First-principles data

| crystal | space group | case | theory | remark | result | measured |
|---|---|---|---|---|---|---|
| Pb2HgSn2Te5 | P4mm, tetragonal | - | r2SCAN meta-GGA | - | c-axis lattice parameter 16.06 angstrom; calculated density 7.793 g cm⁻³; mean nearest-neighbour (NN) spacing 3.098 angstrom; smallest first-neighbour distance of mercury 2.880 angstrom; maximum first-shell bond length around mercury 3.177 angstrom | - |
| Hf3NbFe8 | P3m1 | no spin | DFT (PBE) | doubtful | c-axis lattice parameter 7.957 angstrom | - |
| Mg3Hg2ZnTe6 | P3m1, trigonal | - | DFT (PBE) | doubtful | c-axis lattice parameter 22.57 angstrom | - |
| ordered Hf0.8Zr0.2N | R-3m, rhombohedral | +0.5% uniaxial strain parallel to [11-20] | DFT (PBEsol) | - | c-axis lattice parameter 39.05 angstrom; calculated density 12.70 g cm⁻³; mean nearest-neighbour (NN) spacing 2.240 angstrom; smallest first-neighbour distance of hafnium 2.220 angstrom; maximum first-shell bond length around hafnium 2.256 angstrom; average transverse strain -0.151 % | - |
| Ce2SrPbO6 | R3 | -3% biaxial strain in the (11-20) plane | DFT (PBEsol) | - | c-axis lattice parameter 14.57 angstrom; calculated density 7.151 g cm⁻³; mean nearest-neighbour (NN) spacing 2.260 angstrom; smallest first-neighbour distance of cerium 2.175 angstrom; maximum first-shell bond length around cerium 2.284 angstrom; strain perpendicular to the (11-20) plane 2.803 % | - |
| HfGeO4 | P-421m, tetragonal | - | DFT (PBEsol) | doubtful | c-axis lattice parameter 6.156 angstrom; mean Hf-site bond distance (CN = 6) 2.074 angstrom | - |
| SrLaGaO4 | I4mm | -1.5% biaxial strain in the (100) plane | DFT (PBEsol) | - | c-axis lattice parameter 12.30 angstrom; calculated density 6.608 g cm⁻³; mean nearest-neighbour (NN) spacing 2.080 angstrom; smallest first-neighbour distance of oxygen 1.896 angstrom; maximum first-shell bond length around oxygen 2.375 angstrom; strain perpendicular to the (100) plane 1.277 % | unstrained SrLaGaO4 (K2NiF4 type, I4/mmm): density 6.388 g/cm³ |
| PVO3 | P4mm | at 5 GPa | DFT (PBEsol) | doubtful | c-axis lattice parameter 3.986 angstrom | - |
| ordered BaZr0.5Ti0.5O3 | P4mm, tetragonal | -1% uniaxial strain parallel to [100] | DFT-LDA | - | c-axis lattice parameter 4.135 angstrom; calculated density 6.385 g cm⁻³; mean nearest-neighbour (NN) spacing 2.110 angstrom; smallest first-neighbour distance of titanium 1.802 angstrom; maximum first-shell bond length around titanium 1.945 angstrom; average transverse strain 0.280 % | - |
| RbMnTe2 | I-4m2, tetragonal | (100) biaxial strain, ε = +3% | DFT (PBE) | - | c-axis lattice parameter 15.25 angstrom; calculated density 4.490 g cm⁻³; mean nearest-neighbour (NN) spacing 2.951 angstrom; smallest first-neighbour distance of tellurium 2.645 angstrom; maximum first-shell bond length around tellurium 2.663 angstrom; strain perpendicular to the (100) plane -2.273 % | unstrained RbMnTe2 (I-4m2): a = 4.539, c = 15.055 Å (single crystal, single-crystal X-ray diffraction) |
| BaAgAs | P63/mmc, hexagonal | (10-10) biaxial strain, ε = +3% | r2SCAN meta-GGA | - | c-axis lattice parameter 9.273 angstrom; calculated density 6.101 g cm⁻³; mean nearest-neighbour (NN) spacing 2.931 angstrom; smallest first-neighbour distance of barium 3.493 angstrom; maximum first-shell bond length around barium 3.581 angstrom; strain perpendicular to the (10-10) plane -1.552 % | unstrained BaAgAs (P63/mmc): a = 4.607, c = 8.915 Å (powder XRD) |
| MnFeNi2 | I-4m2, tetragonal | -1.5% uniaxial strain parallel to [100] | DFT (PBEsol) | not the ground state; doubtful: the cells may be in different spin or electronic states, so their differences needn't come from the stated change | c-axis lattice parameter 7.371 angstrom; calculated density 8.496 g cm⁻³; mean nearest-neighbour (NN) spacing 2.460 angstrom; smallest first-neighbour distance of manganese 2.460 angstrom; maximum first-shell bond length around manganese 2.556 angstrom; average transverse strain 5.068 % | - |